{"compound": "Mn2SCl2", "space_group": "C2/m", "method": "optB86b-vdW+U", "largest on-site spin moment [Bohr magnetons]": 4.579}
{"compound": "cubic magnesium vanadium sulfide (MgV4S8)", "space_group": "F-43m", "system": "(001) facet, film 4.9 angstroms in thickness", "method": "DFT-LDA", "largest on-site spin moment [Bohr magnetons]": 1.498}
{"compound": "monoclinic Eu2CN2Cl2", "space_group": "C2/m", "system": "(010) facet, film 10.3 angstroms in thickness", "method": "HSE06 hybrid DFT", "largest on-site spin moment [Bohr magnetons]": 6.859}
{"compound": "cubic lanthanum iron fluoride (LaFeF6)", "space_group": "Fm-3m", "system": "(001) facet, film 4.3 angstroms in thickness", "method": "r2SCAN meta-GGA", "largest on-site spin moment [Bohr magnetons]": 4.047}
{"compound": "Cs2TlRuF6", "space_group": "Fm-3m", "system": "(110) surface, 6.5 Å film", "method": "r2SCAN meta-GGA", "largest on-site spin moment [Bohr magnetons]": 0.698}
{"compound": "ZnInAlTe4", "space_group": "I-4", "system": "Pb substituting for In, 1 in 8", "method": "M05", "largest on-site spin moment [Bohr magnetons]": 0.128}
{"compound": "orthorhombic magnesium manganese oxide (Mg3MnO4)", "space_group": "Pmmm", "method": "DFT (PBEsol)", "largest on-site spin moment [Bohr magnetons]": 4.317}
{"compound": "tetragonal intermetallic Sc5IrIn4", "space_group": "P4/mmm", "system": "(110) facet, film 6.7 angstroms in thickness", "method": "DFT (PBEsol)", "remark": "doubtful: a missing or small moment may come from starting with too little spin, or none", "largest on-site spin moment [Bohr magnetons]": 0.000}
{"compound": "InCrO3", "space_group": "Pnma", "system": "(001) surface, 7.7 Å film", "method": "HISS", "remark": "not the ground state", "largest on-site spin moment [Bohr magnetons]": 2.595}
{"compound": "tetragonal AmOCl", "space_group": "P4/nmm", "method": "HSEsol", "largest on-site spin moment [Bohr magnetons]": 5.374}
{"compound": "orthorhombic titanium hafnium niobium oxide (TiHf2NbO8)", "space_group": "Cmmm", "method": "r2SCAN meta-GGA", "largest on-site spin moment [Bohr magnetons]": 0.696}
{"compound": "USbSe", "space_group": "P4/nmm", "system": "(100) surface, 8.2 Å film", "method": "DFT (PBEsol)", "remark": "doubtful: differences from other cells or methods may come from unequal k-meshes, smearings or other settings", "largest on-site spin moment [Bohr magnetons]": 2.186}
{"compound": "rhombohedral palladium bismuth manganese oxide (PdBi2MnO6)", "space_group": "R3", "method": "r2SCAN meta-GGA", "remark": "not the ground state", "largest on-site spin moment [Bohr magnetons]": 2.914}
{"compound": "monoclinic copper manganese bismuth selenide (CuMnBiSe3)", "space_group": "P21/m", "system": "(100) facet, film 15.1 angstroms in thickness", "method": "HSE06 hybrid DFT", "remark": "not the ground state", "largest on-site spin moment [Bohr magnetons]": 4.542}
{"compound": "orthorhombic chromium arsenide (CrAs2)", "space_group": "Pnn2", "method": "DFT-LDA", "largest on-site spin moment [Bohr magnetons]": 2.722}
{"compound": "tetragonal manganese oxide (MnO2)", "space_group": "I4/m", "method": "r2SCAN meta-GGA", "remark": "not the ground state", "largest on-site spin moment [Bohr magnetons]": 2.666, "measured": "MnO2 (P42/mnm): ordered moment 2.34 μB (for Mn)"}
{"compound": "monoclinic sodium iridium oxide (Na2IrO4)", "space_group": "C2/m", "system": "(001) facet, film 5.2 angstroms in thickness", "method": "HSE06 hybrid DFT", "largest on-site spin moment [Bohr magnetons]": 0.508}
{"compound": "orthorhombic MoGa2SbO8", "space_group": "Cmmm", "method": "r2SCAN meta-GGA", "remark": "not the ground state; doubtful: two programs disagree under PBEsol", "largest on-site spin moment [Bohr magnetons]": 0.875}
{"compound": "FeCuO", "space_group": "P4/nmm", "system": "sheet, 1 layer", "method": "HISS", "remark": "not the ground state; doubtful: the cells may be in different spin or electronic states, so their differences needn't come from the stated change", "largest on-site spin moment [Bohr magnetons]": 3.760}
{"compound": "tetragonal sodium strontium cobalt oxide (Na2SrCoO4)", "space_group": "I-4", "method": "r2SCAN+rVV10", "largest on-site spin moment [Bohr magnetons]": 2.077}
{"compound": "tetragonal Li2EuGeS4", "space_group": "I-42m", "method": "DFT (PBEsol)", "largest on-site spin moment [Bohr magnetons]": 6.827}
{"compound": "CoOsF6", "space_group": "R-3", "system": "(11-20) surface, 13.0 Å film", "method": "r2SCAN meta-GGA", "largest on-site spin moment [Bohr magnetons]": 2.700}
{"compound": "inverse Heusler Fe2CoGe", "method": "DFT (PBEsol)", "largest on-site spin moment [Bohr magnetons]": 2.670}
{"compound": "trigonal potassium silver ruthenium fluoride (KAgRuF6)", "space_group": "P312", "method": "DFT (PBEsol)", "largest on-site spin moment [Bohr magnetons]": 1.235}
{"compound": "orthorhombic nickel zinc oxide (Ni4ZnO5)", "space_group": "Immm", "system": "(001) facet, film 7.3 angstroms in thickness", "method": "HSEsol", "remark": "not the ground state", "largest on-site spin moment [Bohr magnetons]": 1.708}
{"compound": "CoSb2O3Br2", "space_group": "P-1", "system": "sheet, 2 layers", "method": "LDA+U", "remark": "not the ground state", "largest on-site spin moment [Bohr magnetons]": 2.574}
{"compound": "FeCo4Ni4", "space_group": "I4/mmm", "system": "(001) surface, 3.5 Å film", "method": "r2SCAN meta-GGA", "largest on-site spin moment [Bohr magnetons]": 3.291}
{"compound": "stannite-type Cu2ZnGeS4", "system": "W_{Ge} center, 1/4 substitution", "method": "r2SCAN meta-GGA", "remark": "doubtful: differences from other cells or methods may come from unequal k-meshes, smearings or other settings", "largest on-site spin moment [Bohr magnetons]": 1.095}
{"compound": "InMn2GaO6", "space_group": "R3", "method": "DFT-LDA", "largest on-site spin moment [Bohr magnetons]": 4.452}
{"compound": "Mg14MnGa", "space_group": "P-6m2", "method": "HSE06 hybrid DFT", "largest on-site spin moment [Bohr magnetons]": 4.633}
{"compound": "NiWO4", "space_group": "P21/c", "method": "BEEF-vdW", "largest on-site spin moment [Bohr magnetons]": 1.536, "measured": "NiWO4 (P2/c): ordered moment 2.25 μB (for Ni, by neutron diffraction, on a single crystal)"}
{"compound": "TlCr5S8", "space_group": "C2/m", "method": "r2SCAN+rVV10", "remark": "not the ground state", "largest on-site spin moment [Bohr magnetons]": 2.904}